Calculated properties

In the lab, Ba2YInTe5 (Cmc21) shows a band gap of 1.36 eV (powder, diffuse reflectance). Calculations on Ba2YInTe5 (No. 36) with HSE06 yield a calculated bandgap energy of 1.45 eV.
Calculations on Al2TeSe (P-6m2) with r2SCAN+rVV10 yield a mean atomic volume of 28.0 Å³/atom.
Calculations on CaNbO3 (No. 62) with r2SCAN yield an incompressibility of 179 GPa.
Calculations on Sr2Zr7O16 (No. 148) with HSEsol yield a mean atomic volume of 12.4 Å³/atom.
With r2SCAN+rVV10, we obtain for Ag2InGaS4 (No. 82) a mean atomic volume of 22.7 Å³/atom.
Calculations on GaGeO2 (No. 166) with r2SCAN yield a shear modulus G of 76 GPa and an elastic modulus (E) of 196 GPa.
With evGW0 from r2SCAN, we obtain for BiGeTe3 (No. 148) an evGW0 direct band gap of 0.69 eV.
Calculations on NiIr8 (No. 139) with r2SCAN yield an incompressibility of 358 GPa.
With r2SCAN, we obtain for TmPt7 (No. 225) (remark: 4f moments left out) a total magnetic moment per atom of 0.00 μB per atom.
Calculations on Sr2La2O5 (No. 63) with r2SCAN yield a self-trapped hole (STH) binding energy of 0.60 eV, a self-trapped hole level depth of 1.70 eV and an O-site self-trapped hole (STH) level above the valence band edge of 1.70 eV.
With HSE06, we obtain for Mg6TiO8 (Fm-3m) a calculated direct gap E_g^dir of 5.51 eV.
Calculations on Mg8TiSn7As16 (No. 82) with HSEsol yield a total magnetic moment per atom of 0.00 μB per atom.
With r2SCAN+rVV10, we obtain for Na3AsS4 (No. 217) (treated as non-magnetic) an enthalpy of formation of -0.93 eV atom⁻¹.
With r2SCAN, we obtain for AgBS2 (No. 122) (treated as non-magnetic) a mean atomic volume of 16.1 Å³/atom.
With r2SCAN+rVV10, we obtain for Sc5HfN4 (No. 12) an incompressibility of 155 GPa.
With r2SCAN, we obtain for the (131) surface of Y5HfN6 (No. 12) (remark: on (131), next to N and Y) a r2SCAN H2* dissociation barrier of 0.35 eV, an activation barrier E_a for dissociative adsorption of H2(g) calculated with the r2SCAN functional of 0.237 eV, a H2 dissociated-state energy with the fragments next to each other (r2SCAN meta-GGA) of -0.17 eV and a transition-state energy E_TS for dissociative adsorption of H2 (r²SCAN) of 0.24 eV.
Calculations on Ag8GaAl7Te16 (I-4) with HSEsol yield a mean atomic volume of 29.8 Å³/atom.
Calculations on NaTaN2 (No. 166) with r2SCAN+rVV10 yield a mean atomic volume of 11.8 Å³/atom.
Calculations on Ag8Cd3ZnSi4Te8Se8 (No. 5) with G0W0 with spin-orbit coupling yield a calculated bandgap energy of 1.32 eV.
With r2SCAN+U, we obtain for Zn15V16SbO48 (No. 1) a largest atomic magnetic moment of 1.46 μB, a spontaneous magnetization of 0.26 T and a lowest energy among non-FM spin configurations, referenced to FM of 1 meV per magnetic atom.
With r2SCAN, we obtain for interstitial nitrogen in TaNbC (No. 156) a binding energy of a single interstitial N atom of 1.74 eV, a partial atomic volume of a single added N atom of 1.9 Å3 and a difference in total cell magnetic moment (with minus without one interstitial N atom) of 0.00 μB.
With r2SCAN+rVV10, we obtain for V6AuSi (Pm-3) (remark: the magnetic order is undecided) a largest atomic magnetic moment of 0.38 μB, a spontaneous magnetization of 0.34 T, an unsigned degree of spin polarisation at E_F of 2 % and a lowest energy among non-FM spin configurations, referenced to FM of 3 meV per magnetic atom.
With r2SCAN, we obtain for TaMo4 (No. 139) a shear modulus G of 122 GPa and an elastic modulus (E) of 316 GPa.
Calculations on Cd on Sc's site in Sc3Ga5O12 (Ia-3d) with the study of a defect (r2SCAN, against HSE06's band edges, with one trapped carrier's self-interaction removed) yield a defect formation enthalpy at mid-gap E_F under the growth conditions most favourable to the defect of -0.19 eV and a defect formation energy at mid-gap on the lowest-energy site under the most favorable growth conditions of -0.19 eV.
With r2SCANh, we obtain for HoAg8Al7O16 (No. 164) (remark: 4f moments left out) a total magnetic moment per atom of 0.00 μB per atom.
With HSE06, we obtain for LaI3 (No. 63) a calculated direct gap E_g^dir of 2.89 eV.
With r2SCAN, we obtain for MnNi7 (No. 225) a minimum anti-site pair energy of -0.06 eV.
Calculations on MnIr8As23 (Pm) with r2SCAN yield an enthalpy of formation of -0.43 eV atom⁻¹.
Calculations on BiInO4 (No. 65) with r2SCAN yield an enthalpy of formation of -1.30 eV atom⁻¹.
Calculations on a neutral oxygen vacancy in Li4Mn3Ti5O16 (No. 8) with r2SCAN+U yield a vacancy-induced Δμ_tot of 0.00 μB.
Calculations on the (010) surface of BaSiN2 (No. 64) with band alignment in G0W0 (on r2SCAN's bands) yield an IP (G0W0, most stable surface) of 2.71 eV and an EA (G0W0, most stable surface) of -1.91 eV.
Calculations on HgZn4S5 (No. 160) with HSE06 yield a calculated bandgap energy of 1.96 eV.